First-principles data

compound, space group, case, functional, remark, result, observed
Zn2Cd3SeTe4, "Imm2, #44", "(010) surface plane, 6.6 Å film", r2SCAN, -, ionization energy 5.34 eV, -
CaZnGa3, I-4m2, -, PBEsol, -, formation enthalpy -0.40 eV per atom, -
Zn2KCsSbP, "C2/m, #12", -, r2SCAN, -, "crystal density 4.205 g/cm3; average distance from each atom to its closest neighbor 2.818 angstrom; lattice parameter a 23.57 angstrom; unit-cell edge length b 4.302 angstrom; unit-cell edge length c 7.478 angstrom; ∠(a, c) of the conventional cell 108.4 deg", -
BaSrPtGe, R3m, "(11-20) surface, 4.4 Å film", HSE06, -, calculated band gap Eg 0.00 eV, -
TiPd2, I4/mmm, "(001) surface, 4.3 Å film", PBEsol, -, work function Φ 4.95 eV, -
FeCo4, I4/m, "(101) surface, 7.6 Å film", WC, -, work function Φ 4.09 eV, -
Ga2Ru8TaZr5, "P2/m, #10", -, HSE06, doubtful: it includes the strain energy of another functional's geometry, mixing enthalpy with respect to R-3m Zr3Ru4Ga and R-3m Ta3Ru4Ga -46.55 meV per atom, -
Sn2Sr5, "C2/c, #15", "(001) surface plane, 4.2 Å film", vdW-DF-C09, doubtful: it includes the strain energy of another functional's geometry, surface energy σ 0.70 J m⁻², -
CoLaSb2, "P4/nmm, #129", "(101) surface plane, 8.0 Å film", HSE03, doubtful: it includes the strain energy of another functional's geometry, surface energy σ 0.75 J m⁻², -
CrB-type WB, -, "(100) surface plane, 9.5 Å film", HSE06, -, work function Φ 4.76 eV, -
SnCdSCl2, "Cmcm, #63", -, LDA, -, hole effective mass (harmonic mean over directions) 1.562 m_e, -
W2GeSi3, P21/m, "(010) surface, 9.1 Å film", PBEsol, doubtful, density of states within about 0.2 eV of the Fermi energy 0.554 states/eV per atom, -
AlIn6Mg5, "Immm, #71", -, PBEsol, -, lowest Γ-point phonon frequency excluding acoustic modes (imaginary reported as negative) 51.31 1/cm, -
fluorite-type FeSi2, -, -, LDA, -, volume per atom 12.5 Å3/atom, FeSi2 (P4/mmm): volume 12.47 Å³/atom (diffraction)
Nb5Ta4, "P-3m1, #164", "(10-10) surface plane, 16.1 Å film", PBEsol, -, surface energy σ 2.74 J m⁻², -
Ta, "Fd-3m, #227", -, optB88-vdW, -, volume per atom 18.8 Å3/atom, Ta (P-421m): volume 18.34 Å³/atom (diffraction)
WTa3S7Se, "Cm, #8", "I on the S site (I(S)) (site 6 of 7), 1 in 21", rVV10, -, density of states within about 0.4 eV of the Fermi energy 0.512 states/eV per atom, -
InZn2Hf3, "P4/mmm, #123", -, PBEsol, -, volume per atom 18.4 Å3/atom, -
FeCs2F6, "P-3m1, #164", "(11-20) surface plane, 12.2 Å film", PBEsol, -, largest single-site spin moment (m_max) 3.202 μ_B, -
NbTaTi2O8, "Immm, #71", "(001) surface plane, 10.1 Å film", r2SCAN, -, surface energy σ 0.68 J m⁻², -
hexagonal Laves phase Ir2Mg, -, "(10-10) surface plane, 13.4 Å film", HSE06, doubtful: it includes the strain energy of another functional's geometry, surface energy σ 1.98 J m⁻², -
InGaAl2O6, C2/c, "(001) surface, 5.2 Å film", WC, -, ionization energy 6.69 eV, -
GaAl3Co2Ir4Hf2Ti4, "Fmm2, #42", -, r2SCAN, -, average bond length from Ga to its 13 closest atoms 2.806 angstrom, -
AlB2-type VB2, P6/mmm, "Li substituting for V, 1 in 8", PBEsol, -, lattice parameter a 2.977 angstrom; unit-cell edge length c 2.996 angstrom; avg. dopant–NN distance (12 neighbors) 2.271 angstrom; per-atom volume change ΔV/V0 -0.168 %, -